DFT results

[HSE06+D3(BJ)] monoclinic HfSnS3Se [Pm, No. 6], using the TiSnS3Se cell parameters: calculated Eg = 0.42 eV
[DFT-PBEsol] rhombohedral MgCdSeTe [R3m, No. 160]: calculated Eg = 0.93 eV
[WC] monoclinic Ga2S3, under biaxial strain of +2.4% in the (001) plane, other dimensions fixed: calculated Eg = 1.60 eV; vs experiment: unstrained Ga2S3 (Cc): band gap = 2.8 eV
[DFT (r2SCAN)] trigonal LiTlZrF6 [P312, No. 149], using the LiTlTiF6 cell parameters: calculated Eg = 5.63 eV
[hybrid DFT (HSE06)] monoclinic Ag2HgSiSTe3 [Cm, No. 8]: calculated Eg = 1.12 eV
[hybrid DFT (HSE06)] monoclinic CsKO2Cl [Cm, No. 8]: calculated Eg = 0.00 eV
[TM] Ga4NP2As [Pmm2]: calculated Eg = 0.35 eV
[optB88-vdW] rhombohedral In4GaAs2P3 [R3m, No. 160]: calculated Eg = 0.00 eV
[hybrid DFT (HSE06)] tetragonal LaGa6 [P4/mmm, No. 123]: calculated Eg = 0.00 eV
[SCAN] monoclinic Li2BiAsO6 [C2, No. 5]: calculated Eg = 1.96 eV
[PBEsol+SOC] rhombohedral LaCu2Si [R-3m, No. 166], using the LaNi2Si cell parameters: calculated Eg = 0.00 eV
[PBEsol+DMFT] TiNb2Pt [P42/mmc]: calculated Eg = 0.00 eV
[HSE12s] monoclinic Ca2ZrSnN4 [P2/m, No. 10], pressure: 2 GPa: calculated Eg = 2.35 eV
[evGW0@PBEsol] monoclinic Li2CaCd2Te4 [C2/m, No. 12]: calculated Eg = 2.27 eV
[mBJ] orthorhombic BaCaZnTe3 [Cmcm, No. 63]: calculated Eg = 2.01 eV
[hybrid DFT (HSE06)] rhombohedral SrCd2As2O8 [R-3, No. 148]: calculated Eg = 3.77 eV
[hybrid DFT (HSE06)] zinc-blende SnC: calculated Eg = 1.56 eV
[hybrid DFT (HSE06)] orthorhombic Ta3NbRh4In2 [Amm2, No. 38], biaxially strained by +1.6% in the (010) plane: calculated Eg = 0.00 eV
[DFT (r2SCAN)] spinel Zn2SiO4: calculated Eg = 3.34 eV; vs experiment: Zn2SiO4 (willemite, R-3): band gap = 5.4 eV
[hybrid DFT (HSE06)] orthorhombic LaYCo [Immm, No. 71], pressure: 6 GPa: calculated Eg = 0.00 eV
[DFT-PBEsol] rhombohedral GaBAs2 [R3m, No. 160], under biaxial strain of +1% in the (10-10) plane, other dimensions fixed: calculated Eg = 0.17 eV
[DFT (LDA)] monoclinic Ba2GeSe4 [P2_1/m, No. 11]: calculated Eg = 1.36 eV
[r2SCAN-L] tetragonal TiZrGe [I4/mmm, No. 139]: calculated Eg = 0.00 eV
[GLLB-SC] trigonal AgAlS2 [P3m1, No. 156], biaxially strained by -2.4% in the (11-20) plane: calculated Eg = 3.28 eV; vs experiment: unstrained AgAlS2 (I-42d): band gap = 3.13 eV (single crystal, room-temperature gap)